compound & symmetry & case & measured & method & remark & result \\
\hline
rock-salt silver(I) chloride & Fm-3m & - & Poisson's ratio 0.41 (cerargyrite), longitudinal speed of sound 3.132 km/s (rock salt, 293 K, Hill average of single-crystal constants, ultrasonic pulse), transverse speed of sound 1.206 km/s (rock salt, 300 K, Hill average of single-crystal constants, ultrasonic pulse), Debye temperature 183 K (298 K, calorimetric, fitted to room-temperature data) & PBEsol & - & ν_VRH 0.435; polycrystalline longitudinal elastic wave velocity v_l 3.380 km s⁻¹; transverse elastic wave velocity in the polycrystal 1.145 km s⁻¹; Debye temperature from elastic constants 142.4 K \\
zinc-blende ZnSe & F-43m & - & Poisson's ratio 0.28 (polycrystal, CVD), longitudinal speed of sound 4.58 km/s, transverse speed of sound 2.46 km/s, Debye temperature 270 K (calorimetric, T to 0 limit, from fit to heat capacity data) & r2SCAN+D4 & - & ν_VRH 0.318; polycrystalline longitudinal elastic wave velocity v_l 4.413 km s⁻¹; transverse elastic wave velocity in the polycrystal 2.278 km s⁻¹; Debye temperature from elastic constants 269.1 K \\
B2 CoAl & Pm-3m & on the lattice of CoFe & - & PBEsol & doubtful & ν_VRH 0.242; polycrystalline longitudinal elastic wave velocity v_l 7.799 km s⁻¹ \\
c-boron nitride & - & - & Poisson's ratio 0.12 (cubic), Knoop hardness 4700 kgf/mm² (cubic, 298 K), longitudinal speed of sound 16420 m/s (zincblende, orientational average, from measured elastic moduli), transverse speed of sound 11200 m/s (zinc blende, orientational average, inelastic X-ray scattering), Debye temperature 1700 K (zincblende, derived from infrared spectrum, infrared spectroscopy) & PBE & - & ν_VRH 0.117; empirically predicted hardness H_V 57.62 GPa; polycrystalline longitudinal elastic wave velocity v_l 15.94 km s⁻¹; transverse elastic wave velocity in the polycrystal 10.50 km s⁻¹; Debye temperature from elastic constants 1888 K \\
Si7Ge & P-43m & - & - & GFN1-xTB (tight binding) & - & ν_VRH 0.269; empirically predicted hardness H_V 6.754 GPa; polycrystalline longitudinal elastic wave velocity v_l 7.515 km s⁻¹; transverse elastic wave velocity in the polycrystal 4.223 km s⁻¹; Debye temperature from elastic constants 497.2 K \\
K2TaVO6 & Fm-3m & - & - & PBEsol & - & ν_VRH 0.254; polycrystalline longitudinal elastic wave velocity v_l 7.767 km s⁻¹; transverse elastic wave velocity in the polycrystal 4.458 km s⁻¹; Debye temperature from elastic constants 649.6 K \\
CsCl-type ruthenium monosilicide & - & - & - & r2SCAN & - & ν_VRH 0.317; polycrystalline longitudinal elastic wave velocity v_l 7.143 km s⁻¹; transverse elastic wave velocity in the polycrystal 3.701 km s⁻¹; Debye temperature from elastic constants 532.4 K \\
rubidium magnesium fluoride & Pm-3m & on the lattice of KMgF3 & - & WC & - & ν_VRH 0.249; polycrystalline longitudinal elastic wave velocity v_l 6.059 km s⁻¹; transverse elastic wave velocity in the polycrystal 3.502 km s⁻¹; Debye temperature from elastic constants 495.0 K \\
Mo3Pd & Pm-3m & on the lattice of Mo3Ni & - & PBEsol & - & ν_VRH 0.333; polycrystalline longitudinal elastic wave velocity v_l 6.758 km s⁻¹; transverse elastic wave velocity in the polycrystal 3.385 km s⁻¹; Debye temperature from elastic constants 468.6 K \\
diamond cubic silicon & - & - & Poisson's ratio 0.22 (polycrystal, polysilicon), Knoop hardness 1150 kgf/mm² (cubic, 298 K), longitudinal speed of sound 9.04 km/s, transverse speed of sound 5.344 km/s (cubic, 0 K), Debye temperature 650 K (diamond) & r2SCAN & - & ν_VRH 0.213; empirically predicted hardness H_V 10.32 GPa; polycrystalline longitudinal elastic wave velocity v_l 9.018 km s⁻¹; transverse elastic wave velocity in the polycrystal 5.444 km s⁻¹; Debye temperature from elastic constants 657.6 K \\
rock-salt niobium mononitride & - & on the lattice of ZrN & unstrained NbN (Fm-3m): Poisson's ratio 0.26 (sound velocity), Debye temperature 363 K (calorimetric, heat capacity); unstrained NbN (hexagonal epsilon-NbN, P63/mmc): longitudinal speed of sound 8.77 km/s (ceramic, 300 K, ultrasonic interferometry), transverse speed of sound 4.91 km/s (ceramic, 300 K, ultrasonic interferometry) & PBEsol & - & ν_VRH 0.292; polycrystalline longitudinal elastic wave velocity v_l 6.492 km s⁻¹; transverse elastic wave velocity in the polycrystal 3.517 km s⁻¹; Debye temperature from elastic constants 513.4 K \\
perovskite cesium cadmium fluoride & - & - & Poisson's ratio 0.307 (cubic perovskite, 298 K, Hill average of single-crystal elastic constants, ultrasonic pulse), longitudinal speed of sound 4.226 km/s (cubic perovskite, 298 K, Hill average of single-crystal elastic constants, ultrasonic pulse), Debye temperature 284.2 K (perovskite (cubic), 298 K, from elastic constants, from room-temperature elastic constants, Hill average) & r2SCAN & - & ν_VRH 0.309; polycrystalline longitudinal elastic wave velocity v_l 4.331 km s⁻¹; transverse elastic wave velocity in the polycrystal 2.278 km s⁻¹; Debye temperature from elastic constants 288.9 K \\
titanium orthosilicate & F-43m & on the lattice of SnSiO4 & - & r2SCAN & - & ν_VRH 0.327; polycrystalline longitudinal elastic wave velocity v_l 8.640 km s⁻¹; transverse elastic wave velocity in the polycrystal 4.381 km s⁻¹; Debye temperature from elastic constants 520.2 K \\
zinc-blende gallium(III) arsenide & F-43m & - & Poisson's ratio 0.24, Knoop hardness 750 kgf/mm² (300 K), longitudinal speed of sound 5.09 km/s (298 K), transverse speed of sound 3.35 km/s (300 K), Debye temperature 345 K (zincblende, 0 K, from elastic constants) & PBEsol & - & ν_VRH 0.242; empirically predicted hardness H_V 6.518 GPa; polycrystalline longitudinal elastic wave velocity v_l 4.896 km s⁻¹; transverse elastic wave velocity in the polycrystal 2.857 km s⁻¹; Debye temperature from elastic constants 333.2 K \\
rock-salt zinc(II) oxide & - & - & ZnO (P63mc): Poisson's ratio 0.345 (isotropic average of measured elastic constants), transverse speed of sound 2.86 km/s (298 K), Debye temperature 414 K (calorimetric, T→0 limit from published cryogenic heat capacities); ZnO (hexagonal, point group 6mm, P63mc): longitudinal speed of sound 6400 m/s (single crystal, extensional mode) & optB88-vdW & - & ν_VRH 0.333; polycrystalline longitudinal elastic wave velocity v_l 6.195 km s⁻¹; transverse elastic wave velocity in the polycrystal 3.101 km s⁻¹; Debye temperature from elastic constants 477.8 K \\
AuCu3-type YIn3 & - & - & - & PBE & - & ν_VRH 0.302; polycrystalline longitudinal elastic wave velocity v_l 3.533 km s⁻¹; transverse elastic wave velocity in the polycrystal 1.883 km s⁻¹; Debye temperature from elastic constants 213.7 K \\